First-principles data

Calculations on Sc$_2$Se$_3$ in Fddd with DFT-HSE06 yield a volume per atom of 24.2 A^3/atom.
With DFT-PBEsol, we obtain for B$_3$N$_2$As in I-4m2 a volume per atom of 8.1 A^3/atom.
Experiment gives K2GeF6 (P-3m1) a volume of 14.13 Å³/atom (diffraction). With DFT-HSE06, we obtain for cubic K$_2$GeF$_6$ a volume per atom of 16.1 A^3/atom.
Calculations on CaSc$_4$Pd$_5$ in P4/mmm with DFT-r2SCAN yield a volume per atom of 18.7 A^3/atom.
Calculations on ordered Zr$_{0.5}$Ti$_{1.5}$Ge in Fmm2 with DFT-HSE06 yield a volume per atom of 17.1 A^3/atom.
Calculations on La$_3$Pd$_2$Ge$_2$ in Immm with PET-MAD-S 1.6 (machine-learned potential) yield a volume per atom of 25.4 A^3/atom.
With r2SCAN+rVV10, we obtain for ordered GeSe$_{0.75}$S$_{0.25}$ in Cm a volume per atom of 25.7 A^3/atom.
Calculations on MgCdZn$_2$Te$_4$ in P3m1 with DFT-HSE06 yield a volume per atom of 31.7 A^3/atom.